DFT results

With optB88-vdW, we obtain for CsCl-type TmCd in Pm-3m a lattice constant a of 3.671 Å. Experimentally, it has a = 3.645 Å (diffraction).
With PBE+D3, we obtain for delafossite CuGaO2 in R-3m a volume of 11.1 Å³ per atom. Experimentally, it has a volume of 11.32 Å³/atom (diffraction).
Calculations on InBr3 in C2/m with revTPSS (remark: it relaxed far from the starting structure) yield a lattice constant a of 6.849 Å, a lattice constant b of 11.864 Å, a lattice constant c of 8.228 Å and a cell angle β of 104.92 degrees. When it is measured, a = 6.646, b = 11.641, c = 6.633 Å (diffraction, on the paper's own axes).
Calculations on ThMn12-type TiBe12 with GGA-PBEsol yield an isotropic shear modulus of 138 GPa, an isotropic Young's modulus of 305 GPa, an isotropic Poisson's ratio of 0.105, an elastic constant C11 of 361 GPa, an elastic constant C12 of -2.0 GPa and an elastic constant C13 of 35.5 GPa. Experimentally, it has a shear modulus of 127 GPa (ceramic, ultrasonic velocity), a Young's modulus of 294.9 GPa (polycrystal, nanoindentation) and a Poisson's ratio of 0.099 (D2b).
Calculations on rock-salt TiC in Fm-3m with r2SCAN+rVV10 yield a lattice constant a of 4.321 Å. Experiment gives it a = 4.32 Å.
Calculations on aragonite-type BaCO3 with rev-vdW-DF2 yield a formation energy of -2.40 eV per atom. Experiment gives it a formation enthalpy of -1216.3 kJ/mol (witherite, 298 K).
With HSE06 hybrid DFT, we obtain for bixbyite Y2O3 a formation energy of -3.73 eV per atom. In the lab, Y2O3 (Ia-3) shows a formation enthalpy of -1905.3 kJ/mol (298 K).
Calculations on α-SnSe (based on the r²SCAN-rVV10 crystal structure) with LC-ωPBE yield a calculated band gap of 4.68 eV. When it is measured, the band gap is 0.98 eV (orthorhombic layered, 80 K, optical absorption).